| Crystal | Symmetry | System | expt. | Method | Remark | Result |
|---|---|---|---|---|---|---|
| half-Heusler ZrPdGe | - | Cu substituting for Pd, substituted fraction x = 1/16 | - | rev-vdW-DF2 | - | computed widest gap in the density of states around E<sub>F</sub> 0.542 eV; computed HOMO-LUMO gap 0.000 eV |
| hexagonal Bi<sub>2</sub>Ge<sub>3</sub>O<sub>9</sub> | P6<sub>3</sub>/m, No. 176 | - | - | DD-r2SCANH | - | computed widest gap in the density of states around E<sub>F</sub> 5.972 eV; computed HOMO-LUMO gap 5.972 eV |
| TaNbO5 | Pm | - | - | PBEsol | - | computed widest gap in the density of states around E<sub>F</sub> 1.782 eV; computed HOMO-LUMO gap 1.782 eV |
| orthorhombic SnGeN<sub>2</sub> | Ima2, No. 46 | - | - | HISS | - | computed widest gap in the density of states around E<sub>F</sub> 1.613 eV; computed HOMO-LUMO gap 1.613 eV |
| eldfellite (NaFeS<sub>2</sub>O<sub>8</sub>) | - | - | - | PBEsol | not the ground state | computed widest gap in the density of states around E<sub>F</sub> 0.694 eV; computed HOMO-LUMO gap 0.694 eV |
| hexagonal La<sub>3</sub>MnGaS<sub>7</sub> (lanthanum manganese gallium sulfide) | P6<sub>3</sub>, No. 173 | - | - | HSE06 | not the ground state | computed widest gap in the density of states around E<sub>F</sub> 2.725 eV; computed HOMO-LUMO gap 2.725 eV; largest local spin magnetic moment μ<sub>spin</sub> 4.446 μ_B |
| hexagonal MoSeTe | P6<sub>3</sub>mc, No. 186 | - | - | evGW@r2SCAN | - | computed widest gap in the density of states around E<sub>F</sub> 1.110 eV; computed HOMO-LUMO gap 1.110 eV |
| Mg2HfTi3O10 | Cm | V substituting for Ti (site 3 of 3), 11.1% V | - | N12-SX | - | computed widest gap in the density of states around E<sub>F</sub> 3.464 eV; computed HOMO-LUMO gap 3.464 eV; total magnetic moment per cell 1 μ_B; largest local spin magnetic moment μ<sub>spin</sub> 0.937 μ_B |
| HfO2 | Pca21 | W substituting for Hf, 1 in 8 | undoped HfO2 (phase not stated): band gap = 5.68 eV | evGW0@r2SCAN | doubtful | computed widest gap in the density of states around E<sub>F</sub> 3.025 eV |
| wolframite-type ScTaO<sub>4</sub> | - | vanadium substituting for Sc, substituted fraction x = 1/4 | - | B3PW91 | - | computed widest gap in the density of states around E<sub>F</sub> 3.250 eV; computed HOMO-LUMO gap 3.250 eV; total magnetic moment per cell 2 μ_B; largest local spin magnetic moment μ<sub>spin</sub> 1.846 μ_B |
| cubic AlB<sub>3</sub>N<sub>4</sub> | P-43m, No. 215 | neutral N vacancy, supercell size: 64 atoms | - | r2SCAN+rVV10 | - | computed widest gap in the density of states around E<sub>F</sub> 2.227 eV; computed HOMO-LUMO gap 0.000 eV |
| TeAsI | P21/m | neutral As vacancy, 24-atom cell | - | r2SCAN+D3(BJ) | doubtful: the moment doesn't fit the electron count, so bands are partly filled on this k-mesh | computed widest gap in the density of states around E<sub>F</sub> 0.945 eV; computed HOMO-LUMO gap 0.000 eV |
| Rb2Mg3GeP4 | C222 | neutral He interstitial, 30-atom cell | - | HSE06 | - | computed widest gap in the density of states around E<sub>F</sub> 1.715 eV; computed HOMO-LUMO gap 1.715 eV |
| trigonal ZnS (zinc sulfide) | P3m1, No. 156 | - | ZnS (zinc blende, F-43m): band gap = 3.68 eV (direct, bulk) | HSE06 | - | computed widest gap in the density of states around E<sub>F</sub> 3.311 eV; computed HOMO-LUMO gap 3.311 eV |
| trigonal ScGeSb<sub>3</sub>Te<sub>7</sub> | P3m1, No. 156 | Si substituting for Sb (site 3 of 3), substituted fraction x = 1/9 | - | B1WC | doubtful | computed widest gap in the density of states around E<sub>F</sub> 0.366 eV; computed HOMO-LUMO gap 0.000 eV; total magnetic moment per cell 0.500 μ_B; largest local spin magnetic moment μ<sub>spin</sub> 0.068 μ_B |
| cubic PoO<sub>2</sub> | Fm-3m, No. 225 | Bi substituting for Po, substituted fraction x = 1/16 | - | PBEsol+D3(BJ) | doubtful: the moment doesn't fit the electron count, so bands are partly filled on this k-mesh | computed widest gap in the density of states around E<sub>F</sub> 1.209 eV; computed HOMO-LUMO gap 0.000 eV |
| W3MoSe3Te5 | Cm | P substituting for Se (site 3 of 3), 1 in 6 | - | HSE06 | - | computed widest gap in the density of states around E<sub>F</sub> 0.411 eV; computed HOMO-LUMO gap 0.000 eV |
| monoclinic RbTlS (rubidium thallium sulfide) | C2/m, No. 12 | - | - | HSE06 | - | computed widest gap in the density of states around E<sub>F</sub> 2.128 eV; computed HOMO-LUMO gap 2.128 eV |
| monoclinic PbAl<sub>2</sub>TiO<sub>6</sub> (lead aluminum titanium oxide) | C2/c, No. 15 | neutral interstitial H atom, supercell size: 40 atoms | - | PBEsol | - | computed widest gap in the density of states around E<sub>F</sub> 2.920 eV; computed HOMO-LUMO gap 0.311 eV |
| rhombohedral Ga<sub>3</sub>Al<sub>5</sub>Sb<sub>8</sub> (gallium aluminum antimonide) | R3m, No. 160 | - | - | r2SCAN+D3(BJ) | - | computed widest gap in the density of states around E<sub>F</sub> 0.951 eV; computed HOMO-LUMO gap 0.951 eV |
| delafossite AgAlO<sub>2</sub> | R-3m, No. 166 | - | band gap = 3.2 eV (3-layer polytype, powder, diffuse reflectance) | DD-r2SCANH | - | computed widest gap in the density of states around E<sub>F</sub> 3.167 eV; computed HOMO-LUMO gap 3.167 eV |
| orthorhombic BaTiO<sub>3</sub> (barium titanium oxide) | C222<sub>1</sub>, No. 20 | Ni substituting for Ti (site 1 of 2), substituted fraction x = 1/6 | BaTiO3 (P4mm): band gap = 3.3 eV (n-type) | PBE0 | - | computed widest gap in the density of states around E<sub>F</sub> 3.104 eV; computed HOMO-LUMO gap 3.104 eV |
| zinc-blende GaSb | - | Ta substituting for Ga, with 3.7% tantalum | undoped GaSb (F-43m): band gap = 0.8 eV (80 K, optical absorption edge) | PBE0 | doubtful: the k-mesh, or the interpolation on it, may be too coarse | computed widest gap in the density of states around E<sub>F</sub> 1.403 eV; computed HOMO-LUMO gap 1.403 eV |
| 1T-TiS2 | P-3m1 | Na substituting for Ti, 1 in 9 | undoped TiS2 (1T, P-3m1): band gap = 0.17 eV | HSE06+D3(BJ) | - | computed widest gap in the density of states around E<sub>F</sub> 0.798 eV; computed HOMO-LUMO gap 0.000 eV |